Crystal; Symmetry; measured; Method; Average volume per atom [Å³/atom]
Cs2SnIBrCl2; I4mm; -; r²SCAN+rVV10; 40.2
K2Tl2SnBr6; C2/m; -; r²SCAN+rVV10; 36.7
TiGeO3; R-3; -; r²SCAN+U+rVV10; 13.8
Cs2AgHgF6; I4/mmm; -; r²SCAN; 18.9
Pd6AgAu; P4/mmm; -; r²SCAN; 15.5
SmCuGa3; I4mm; volume 18.13 Å³/atom (293 K, diffraction); r²SCAN; 18.0
YMg2Cu4; I4/mmm; -; r²SCAN; 16.3
VSeI; I-4m2; -; r²SCAN+rVV10; 26.0